Computed values

compound  symmetry  system  experiment  theory  remark  result
orthorhombic CuSbSnS4  #74  Ti-for-Sn substitution, 1 of 4 replaced  -  HSE12s+SOC  doubtful: the average over energy may be far from the value at the Fermi level itself, and can even change the other way  DOS within ~0.4 eV of EF 0.114 states/eV per atom
hexagonal aluminium diboride  #191  Cr-for-Al substitution, 6.25% Cr doping  -  PBEsol  -  DOS within ~0.4 eV of EF 0.139 states/eV per atom
tetragonal Y2RhAl8  #123  -  -  LDA  -  DOS within ~0.4 eV of EF 0.304 states/eV per atom
spinel MgV2O4  #227  -  ordered moment 0.47 μB (for V, the component along c, at a low temperature, by neutron diffraction, on a single crystal)  LDA  not the ground state  DOS within ~0.4 eV of EF 0.689 states/eV per atom; spin polarisation near the Fermi level 66.28 %; highest spin magnetic moment among all atomic sites 1.634 Bohr magnetons
trigonal Mo3VS6Se2  #156  neutral S-on-Se antisite (site 1 of 2), 36-atom host supercell  -  HSE06+D3(BJ)  -  DOS within ~0.4 eV of EF 0.054 states/eV per atom; spin polarisation near the Fermi level 23.84 %; M_tot per cell 3.094 Bohr magnetons; highest spin magnetic moment among all atomic sites 1.124 Bohr magnetons
rhombohedral NbMo7  #166  Ta-for-Nb substitution, 1 of 4 replaced  -  r2SCAN+SOC  -  DOS within ~0.4 eV of EF 0.507 states/eV per atom
B2 MnPd  #221  Ag-for-Pd substitution, 1 of 16 replaced  -  BLYP  -  DOS within ~0.4 eV of EF 0.721 states/eV per atom; M_tot per cell 0.000 Bohr magnetons; highest spin magnetic moment among all atomic sites 3.707 Bohr magnetons
cubic V15Ru  #221  -  -  HISS  -  DOS within ~0.4 eV of EF 1.140 states/eV per atom
hexagonal Ti2GeN  #194  Bi-for-Ti substitution, 25% Bi doping  -  r²SCAN  -  DOS within ~0.4 eV of EF 0.476 states/eV per atom
CoNi2InSb  P-6m2  -  -  r²SCAN  -  DOS within ~0.4 eV of EF 0.773 states/eV per atom
Ca2Pd3Sb2  C2/m  neutral Sb-on-Ca antisite, 28-atom cell  -  AM05  -  DOS within ~0.4 eV of EF 0.404 states/eV per atom
YbNi2B2C  I4/mmm  -  -  PBEsol  doubtful: the average over energy may be far from the value at the Fermi level itself, and can even change the other way  DOS within ~0.4 eV of EF 1.665 states/eV per atom
monoclinic Mn6N  #12  neutral Mn-on-N antisite, 28-atom host supercell  -  SOGGA  -  DOS within ~0.4 eV of EF 1.156 states/eV per atom
NbMoS2Se2  Imm2  -  -  LDA  -  DOS within ~0.4 eV of EF 0.382 states/eV per atom
monoclinic Sc8As3Se4  #12  -  -  LDA  -  DOS within ~0.4 eV of EF 0.500 states/eV per atom
orthorhombic Co5B2Si  #69  neutral B monovacancy, 32-atom host supercell  -  r²SCAN  -  DOS within ~0.4 eV of EF 0.592 states/eV per atom; spin polarisation near the Fermi level -34.61 %; M_tot per cell 21.66 Bohr magnetons; highest spin magnetic moment among all atomic sites 1.267 Bohr magnetons
hexagonal HfNbCS  #187  -  -  r2SCAN+SOC  -  DOS within ~0.4 eV of EF 0.333 states/eV per atom
tetragonal HfPt9Zn2  #123  -  -  vdW-DF2  -  DOS within ~0.4 eV of EF 0.819 states/eV per atom
monoclinic Sr2CaPt6PdB2  #12  Ag-for-Pt substitution, 1 of 18 replaced  -  PBEsol  -  DOS within ~0.4 eV of EF 0.253 states/eV per atom
tetragonal ZrNi5Al4  #123  -  -  r²SCAN  -  DOS within ~0.4 eV of EF 0.556 states/eV per atom
Y6As2Sb3Bi  P-1  -  -  LDA  -  DOS within ~0.4 eV of EF 0.159 states/eV per atom
Ba3MgO  Pm-3m  N substituting for O, 1 in 8  -  LDA  -  DOS within ~0.4 eV of EF 0.949 states/eV per atom
trigonal Mg3Y3PdCuAl  #143  neutral native Mg interstitial, 27-atom host supercell  -  r2SCAN+D3(BJ)-ATM  -  DOS within ~0.4 eV of EF 0.615 states/eV per atom
monoclinic Ta2NbNi3Al6  #8  neutral Ni-on-Al antisite (site 1 of 6), 36-atom host supercell  -  optB88-vdW  -  DOS within ~0.4 eV of EF 0.666 states/eV per atom